Within B1WC, TiMo2S8 (P-3m1) is found to have a calculated Eg^dir of 0.858 eV.

PbZnS2O8 (P-3, no. 147) was studied in HSE06, where its calculated Eg^dir equals 6.405 eV and its harmonic mean of the directional hole effective masses equals 2.086 m_0.

Within DD-RSH-CAM, KCdPS4 (I-4) is found to have a calculated Eg^dir of 5.163 eV.

Within DD-r2SCANH, HfOSe (P4/nmm, no. 129) (biaxially strained by -0.75% in the (110) plane) is found to have a calculated Eg^dir of 1.671 eV.

Within BLYP, Ba3V2O8 (barium orthovanadate) (R-3m, no. 166) is found to have a calculated Eg^dir of 3.950 eV. In experiments on Ba3V2O8 (R-3m), the band gap is 3.8 eV (powder, diffuse reflectance).

ZnP2 (zinc diphosphide) (R3m, no. 160) (keeping the HgP2 lattice) was studied in HSE06, where its calculated Eg^dir equals 0.950 eV. Experimentally, unstrained ZnP2 (P41212) has a smallest direct gap of 2.46 eV (optical spectra).

Within r²SCAN, OsIn2 (Fddd) is found to have a calculated Eg^dir of 0.774 eV.

Within HSE06, BeAg2GeTe4 (Ama2, no. 40) is found to have a calculated Eg^dir of 0.579 eV.

Within HSE06, ordered Si0.5Sn0.5 (P-3m1, no. 164) (ε_[11-20] = -1%, uniaxial) (remark: doubtful) is found to have a calculated Eg^dir of 0.896 eV.

Within PBEsol, Ba2SrTi3O9 (Pm, no. 6) is found to have a calculated Eg^dir of 2.308 eV.

Within TPSS, Cd7HgS6Se2 (P3m1, no. 156) is found to have a calculated Eg^dir of 0.480 eV.

Within HSE06, Cd4Hg3S6Se (R3m) is found to have a calculated Eg^dir of 0.958 eV.

KMgBiI6 (P312) (+1.5% biaxial strain in the (0001) plane, other dimensions held) was studied in HSE06, where its calculated Eg^dir equals 3.631 eV, its harmonic mean of the directional hole effective masses equals 3.034 m_0, its strain energy per atom equals 2.093 meV atom⁻¹ and its avg. in-plane stress (+ = tension) equals 0.491 GPa.

Within rev-vdW-DF2, MgSn2Cl6 (C2/m) is found to have a calculated Eg^dir of 3.296 eV.

C2H2N2S2 (Pbca, no. 61) (at 1.5 GPa) was studied in rev-vdW-DF2, where its calculated Eg^dir equals 2.607 eV.

Within HSE06, Cd4Hf3SnO12 (P-1, no. 2) (ε_[001] = +1.5%, uniaxial) is found to have a calculated Eg^dir of 3.718 eV and a median photon energy of the optical transitions of 9.667 eV.